Task: estimate the HSE06@PBE result for a (0 0 1) slab of trirutile-type magnesium ditantalate (t_film = 9.2 Å).
Answer: CBM depth below vacuum 4.26 eV

Q: What does GFN1-xTB (tight binding) give for a neutral silicon-on-carbon antisite defect (SiC) in CSi7 (#38) (32-atom host supercell)?
A: The density of states N(E) averaged over approximately EF ± 0.4 eV is 0.154 states/eV per atom.

Task: estimate the PW91 result for the (100) surface of YNi2Si2 (I4/mmm) (7.9 Å film) (remark: doubtful: it includes the strain energy of another functional's geometry).
Answer: surface formation energy 1.76 J m⁻²

Task: estimate the rev-vdW-DF2 result for a neutral nitrogen-site vacancy (VN) (site 1 of 3) in ordered Hf0.6Zr0.4N (#12) (30-atom supercell, elemental reference states) (remark: doubtful: it includes the strain energy of another functional's geometry).
Answer: defect formation enthalpy ΔHf 3.69 eV

Experimentally, Ag (P63/mmc) has a volume of 18.04 Å³/atom (diffraction).
Task: estimate the MACE-MPA-0 (machine-learned potential) result for dhcp elemental silver.
Answer: mean atomic volume 18.0 Å^3/atom

Q: What does GGA-PBEsol give for a (1 0 1) slab of bismuth oxyselenide (#139) (t_film = 7.4 Å)?
A: The CBM depth below vacuum is 3.09 eV.

Q: What does DFT-LDA give for a (1 1 1) slab of cubic diamond (carbon) (H-capped slab of thickness 6.2 Å)?
A: The CBM depth below vacuum is 1.17 eV.

Q: What does GGA-PBEsol give for a (10-10) slab of SrAs (#189) (t_film = 7.1 Å) (remark: doubtful)?
A: The density of states N(E) averaged over approximately EF ± 0.2 eV is 0.488 states/eV per atom.

In the lab, bulk W (Im-3m) shows a band gap of 0 eV (a metal, no gap).
Q: What does r²SCAN give for a (1 1 1) slab of body-centered cubic wolfram (t_film = 4.6 Å)?
A: The theoretical electronic band gap is 0.00 eV.

Task: estimate the GGA-PBEsol result for a sheet of SnPtS2Se2 (Pm) (2 layers) (remark: doubtful).
Answer: VBM depth below vacuum 5.87 eV

Task: estimate the GGA-PBE result for a (0 1 0) slab of fergusonite yttrium orthoniobate (#15) (t_film = 5.5 Å).
Answer: CBM depth below vacuum 3.03 eV

Experimentally, NiFe (P4/mmm) has a volume of 11.49 Å³/atom (diffraction).
Q: What does EAM (force field) give for NiFe (#187)?
A: The mean atomic volume is 10.6 Å^3/atom.

Task: estimate the PBE+D3(BJ) result for a (0 1 0) slab of magnesium germanium diarsenide (#33) (t_film = 4.2 Å).
Answer: VBM depth below vacuum 5.35 eV

Task: estimate the MACE-MPA-0 (machine-learned potential) result for TaNbAsP (#25).
Answer: G_VRH 113.9 GPa, Hill-averaged Young's modulus 287.1 GPa and ν_VRH 0.260

Task: estimate the vdW-DF-cx result for an isolated sheet of boron monoarsenide (#194) (1 monolayer).
Answer: cleavage energy Ecl 0.35 J m⁻²

Q: What does DFT-LDA give for Pd3In (#221) (remark: doubtful)?
A: The density of states N(E) averaged over approximately EF ± 0.4 eV is 0.658 states/eV per atom.